[DFT (PBEsol)] ordered Si0.25Ge0.75 (P-4m2, tetragonal), (001) biaxial strain, ε = +2.4%: min. optical phonon freq. at Γ (imag. as negative) = 83.01 cm⁻¹
[PBE0] ordered Sn0.5Ge0.5Te (R-3m, rhombohedral), (0001) biaxial strain, ε = +3.6%: computed band gap = 0.00 eV
[RPBE] MoFe3Ge4 (R3, rhombohedral): computed band gap = 0.00 eV
[DFT (PBE)] In2Al5P7 (R3m, rhombohedral): volume = 22.7 Å³/atom
[DFT (PBEsol)] YSc4In2N7 (Cm, monoclinic), uniaxial strain ∥ [010]: +1.2%: mh* (harmonic average over directions) = 0.457 m_e, strain energy Es = 1.682 meV atom⁻¹, uniaxial tensile stress (negative in compression) = 3.864 GPa
[SevenNet-l3i5+D3(BJ) (machine-learned potential)] Ag3PS4 (Pmn21, orthorhombic): E_form = -0.24 eV/atom
[DFT (PBE)] Ca2ZrTiO6 (Pmm2, orthorhombic) (remark: doubtful): mh* (harmonic average over directions) = 1.731 m_e
[DFT-LDA] vacancy-ordered double perovskite Cs2PbCl6: bulk modulus B = 20 GPa
[DFT (PBEsol)] K3NaS2O8 (P-3m1, trigonal), pressure: 7.5 GPa: average electron effective mass = 0.52 m_e
[DFT (PBEsol)] Ag3Zn3CdSn (Pmm2, orthorhombic), (100) biaxial strain, ε = -0.8%: volume = 17.8 Å³/atom
[DFT (PBE)] CoNiCu2 (P3m1), -3% biaxial strain in the (0001) plane, other dimensions held: net magnetization = 0.52 μB per atom
[optB88-vdW] cubic YSn3, uniaxial strain ∥ [111]: -2.4% (remark: without LO-TO splitting): highest phonon wavenumber at q = 0 (without LO–TO splitting) = 141 cm⁻¹
[DFT (PBEsol)] GaSc2N3 (P3m1) (remark: without LO-TO splitting): highest phonon wavenumber at q = 0 (without LO–TO splitting) = 669 cm⁻¹
[optB88-vdW] WS3 (P-421m, tetragonal): computed minimum direct energy gap = 1.118 eV
[DFT (PBE)] ordered Ta0.2Nb0.8N (R-3m, rhombohedral), pressure: 8 GPa: density of states within about 0.2 eV of the Fermi energy = 0.443 states/eV per atom
[DFT (PBEsol)] PtCoO2 delafossite (remark: doubtful): density of states within about 0.2 eV of the Fermi energy = 0.165 states/eV per atom, avg. Fermi velocity vF = 6.354 10⁵ m/s
[DFT-LDA] GeC11 (P-6m2, hexagonal): density of states within about 0.4 eV of the Fermi energy = 0.035 states/eV per atom
[PBE+U] PtFeBO4 (Pnma): E_form = -1.71 eV/atom
[rev-vdW-DF2] SnBr4 (P21/c, monoclinic), pressure: 6 GPa: average electron effective mass = 0.35 m_e
[DFT (PBEsol)] MgZrInC (P-6m2, hexagonal): volume = 18.0 Å³/atom
[HSE06 hybrid DFT] In2PAs (Cm): computed band gap = 0.85 eV
[DFT (PBEsol)] TeSiO4 (Cmmm, orthorhombic): E_form = -1.64 eV/atom
[SevenNet-0 (machine-learned potential)] RuCuZn4 (P6/mmm, hexagonal): volume = 13.8 Å³/atom
[SevenNet-0 (machine-learned potential)] trigonal Cs3Sb2Cl9 (P321, trigonal), pressure: 4 GPa: volume = 28.7 Å³/atom; vs observed: Cs3Sb2Cl9 (P321) at ambient pressure: volume 33.68 Å³/atom (diffraction)